NaNO₂ [Imm2], +2% strain along [010], no Poisson relaxation
functional: PBE+D3
average electron effective mass: 3.15 m0

CaMnPb [P4/nmm]
functional: DFT (LDA)
remark: not the ground state
V/N: 24 Å^3/atom

AgCuCl2 [P3m1]
functional: DFT-PBEsol
V/N: 21 Å^3/atom

ScGa₂AlO₆ [R3]
functional: DFT-PBE
formation energy per atom: -2.5 eV atom⁻¹

TiNbAl6 [Cmmm], -0.5% uniaxial strain along [100]
functional: DFT (r2SCAN)
mean density of states in a window of roughly ±0.2 eV centred on EF: 0.290 states/eV per atom
E_strain: 0.372 meV/atom
stress along the uniaxial loading direction (positive for tension): -1.567 GPa

WMo [C2/m], uniaxial [010] strain of +1.5%
functional: DFT-PBEsol
lattice parameter a: 5.413 Å
cell length b: 18.02 Å
c-axis length: 2.713 Å
crystal density: 14.89 g cm⁻³
avg. NN distance rNN: 2.706 Å
shortest W–X distance (X in the first shell): 2.707 Å

Ni₅Pd₃ [I4/mmm], (001) biaxial strain, ε = -0.5%
functional: MACE-MPA-0 (machine-learned potential)
E_strain: 0.403 meV/atom
avg. in-plane stress (+ = tension): -1.026 GPa

LiFe₆Ge₄ [R3̄m], (0001) biaxial strain, ε = -1.5%
functional: DFT-PBEsol
lattice parameter a: 4.886 Å
c-axis length: 19.33 Å
crystal density: 7.884 g cm⁻³
avg. NN distance rNN: 2.417 Å
shortest Li–X distance (X in the first shell): 2.458 Å
largest Li–ligand distance in the first coordination shell: 2.458 Å
experiment: unstrained LiFe6Ge4 (monoclinic, C2/m): density = 7.1 g/cm³ (directly measured, not X-ray density); unstrained LiFe6Ge4 (R-3m): a = 5.052, c = 19.675 Å (powder X-ray diffraction)

GeSi₅ [C2/m]
functional: revPBE
theoretical direct band gap: 0.724 eV

GaP, two-dimensional crystal, using the InP cell parameters
functional: DFT-PBEsol
DOS at EF: 0.381 states/eV per atom

Ba₂FeMoSe₆ [I4/m]
functional: DFT-PBEsol
remark: doubtful
formation energy per atom: -0.9 eV atom⁻¹

Sr₂NbSnO₆ [P4/mmm], under 4 GPa pressure
functional: DFT (LDA)
mean density of states in a window of roughly ±0.2 eV centred on EF: 0.390 states/eV per atom

double perovskite Ba₂ZnMoO₆
functional: DFT-PBE
remark: without LO-TO splitting
top zone-centre optical mode: 746 cm⁻¹
experiment: highest zone-centre phonon = 785 cm⁻¹ (powder, Raman)

Be [P63/mmc], at 4 GPa
functional: DFT-PBEsol
relative volume change: -3.021 %

BaSrTi₂O₆ [P4/mmm], (001) biaxial strain, ε = -1.5%
functional: DFT-PBE
V/N: 12 Å^3/atom

Cr₃Fe₂B [P4₁32]
functional: DFT-PBE
lattice parameter a: 6.360 Å